W2O5 [Cmmm] | rev-vdW-DF2 | average volume per atom: 13.0 Å³ per atom
Ga3As2Sb [Cm] | PBE | average volume per atom: 25.8 Å³ per atom
Ag2CuSn [Pmn2_1], 5 GPa | SevenNet-0 (machine-learned potential) | average volume per atom: 16.9 Å³ per atom
hcp Mg, (11-20)-plane biaxial strain: -1.6% | EAM (force field) | average volume per atom: 22.3 Å³ per atom; vs observed: unstrained Mg (P63/mmc): volume = 23.24 Å³/atom (diffraction)
beta-MoSi2 [P6_222] | PBE | average volume per atom: 13.6 Å³ per atom; vs observed: MoSi2 (I4/mmm): volume = 13.42 Å³/atom (diffraction)
CdMg4SeTe4 [R-3m] | r2SCAN | average volume per atom: 25.5 Å³ per atom
MnFe2Ni [C2/m], -1% biaxial strain in the (001) plane | PBEsol (remark: doubtful) | average volume per atom: 10.2 Å³ per atom
GeSi4C5 [R3m] | PET-OMAD-S (machine-learned potential) | average volume per atom: 10.7 Å³ per atom
CuAl [Pm-3m] | PET-OMat-S (machine-learned potential) | average volume per atom: 13.2 Å³ per atom; vs observed: CuAl (C2/m): volume = 14.03 Å³/atom (diffraction)
PbBi [P-6m2] | TPSS | average volume per atom: 31.0 Å³ per atom
FeCo2B [Pnma] | PBE | average volume per atom: 9.5 Å³ per atom
SnSi2O6 [C2], -2.4% biaxial strain in the (010) plane | PBE | average volume per atom: 14.3 Å³ per atom
MgZn2O3 [Cmc2_1] | PBE | average volume per atom: 12.3 Å³ per atom
Ga3AlSbAs3 [Pm] | PBEsol | average volume per atom: 24.1 Å³ per atom
Sn4SiC3 [Pmm2] | rVV10 | average volume per atom: 19.5 Å³ per atom
Cd5S4Te [R-3m] | PET-MAD-S 1.6 (machine-learned potential) | average volume per atom: 21.6 Å³ per atom